DFT results

With DFT-PBE, we obtain for Rb₂S₃ (space group Cmc2₁) (-0.5% biaxial strain in the (100) plane) a volume of 32 Å³/atom. In experiments on unstrained Rb2S3 (Cmc21), the volume is 30.28 Å³/atom (diffraction).

Calculations on Ru₂Cu (space group Fm-3m) with DFT-PBE yield a volume of 15 Å³/atom.

With DFT-PBEsol, we obtain for CsCl-type LiHg a volume of 18 Å³/atom. Measurements on it find a volume of 17.76 Å³/atom (diffraction).

Calculations on TiAl₃ (space group P4/mmm) with DFT-PBEsol yield a volume of 16 Å³/atom.

Calculations on Sr₂GaTaO₆ (space group I4/m) (-1% biaxial strain in the (001) plane) with DFT-PBE yield a volume of 13 Å³/atom. As measured, unstrained Sr2GaTaO6 (I4/m) has a volume of 12.27 Å³/atom (298 K, diffraction).

Calculations on layered perovskite Sr₂RuO₄ with DFT-PBE yield a volume of 14 Å³/atom. As measured, it has a volume of 13.55 Å³/atom (100 K, diffraction).

With DFT (LDA), we obtain for PbHgSeTe (space group R3m) a volume of 36 Å³/atom.

Calculations on GeSi3 (space group P3m1) (at 1.5 GPa) with DFT-r2SCAN yield a volume of 20 Å³/atom.

With r2SCAN+rVV10, we obtain for Pb₂Sn₂TeSSe₂ (space group P4/mmm) (+1.5% biaxial strain in the (100) plane) a volume of 29 Å³/atom.

Calculations on PdGe (space group P6₃/mmc) with vdW-DF-C09 (remark: doubtful: it relaxed to a cell whose proportions differ from the given one's by over 8%) yield a volume of 17 Å³/atom. Measurements on PdGe (Pnma) find a volume of 15.75 Å³/atom (diffraction).

With PET-OMat-S (machine-learned potential), we obtain for ordered Ta₀.₅Nb₀.₅P (space group Cm) (+1.6% biaxial strain in the (010) plane) a volume of 16 Å³/atom.

Calculations on Ag (space group Fm-3m) with MACE-MPA-0 (machine-learned potential) yield a volume of 18 Å³/atom. In experiments on Ag (Fm-3m), the volume is 16.87 Å³/atom (diffraction).